DFT results

r²SCAN gives BiAg₃K₃Sb (space group R3m, rhombohedral) a volume of 32 Å³ per atom.

Experiment gives HgCsCl3 (P21/c) a volume of 31.11 Å³/atom (diffraction). HSE06 gives HgCsCl₃ (space group Pmm2, orthorhombic) a volume of 33 Å³ per atom.

r2SCAN+rVV10 gives BiBaKCl₆ (space group P3̄1c, trigonal) a volume of 33 Å³ per atom.

r²SCAN predicts that HfSrTeO₆ (space group P312, trigonal) has a volume of 15 Å³ per atom.

r2SCAN+rVV10 gives Ag₂NaSI (space group Amm2, orthorhombic) a volume of 24 Å³ per atom.

In the lab, Fe3K4F12 (R-3m) shows a volume of 14.18 Å³/atom (296 K, diffraction). HSE06 gives Fe₃K₄F₁₂ (space group R3̄m, rhombohedral) a volume of 14 Å³ per atom.

In experiments on HfCs2F6 (P-3m1), the volume is 19.65 Å³/atom (diffraction). r²SCAN gives HfCs₂F₆ (space group P3̄m1, trigonal) a volume of 20 Å³ per atom.

PBE predicts that PbCuY (space group P6₃mc, hexagonal) has a volume of 23 Å³ per atom.

PBE gives CrAsS (space group Pmn2₁, orthorhombic) a volume of 18 Å³ per atom.

r²SCAN gives Al₄Fe₈Ce (space group I4/mmm, tetragonal) a volume of 14 Å³ per atom.

HSEsol predicts that ScLiCs₂P₂ (space group Ibam, orthorhombic) has a volume of 29 Å³ per atom.

r²SCAN predicts that InNi₄Ti₅ (space group P4/m, tetragonal) has a volume of 15 Å³ per atom.